DFT results

Compound; Space group; System; Functional; Remark; Result; experiment
monoclinic HfO₅W; Pm; uniaxially strained by +0.75% along [100]; GGA-PBE; -; mean atomic volume 14.1 Å³ per atom; -
monoclinic BaN₂; C2/c; -; PET-OMat-S (machine-learned potential); -; mean atomic volume 19.4 Å³ per atom; volume 18.37 Å³/atom (295 K, diffraction)
tetragonal BrCl₃In₄; P4/mmm; under an applied pressure of 3 GPa; GGA-PBEsol; -; directionally averaged hole effective mass (harmonic mean) 0.105 mₑ; -
trigonal BaSi2; P-3m1; -; RPBE; -; mean atomic volume 26.5 Å³ per atom; volume 25.20 Å³/atom (diffraction)
rhombohedral MnSeTeZn; R3̄m; NM calculation; LDA; doubtful; energy relative to the FM-initialized state 518.0 meV per Mn atom; -
orthorhombic CoPt₃Si₈; Cmmm; uniaxially strained by -1.5% along [001]; GGA-PBE; doubtful; energy difference ΔE with respect to the unstrained lattice 1.371 meV per atom; -
SnPtSSe3; P3m1; -; LDA; -; electronic DOS in a window of about ±0.2 eV centered on the Fermi energy 0.158 states/eV per atom; -
rhombohedral AlGaO₃; R3̄; -; GGA-PBEsol; -; "a 4.886 Å; lattice parameter c 13.26 Å; density 5.258 g/cm3; mean nearest-neighbor separation 1.884 Å"; -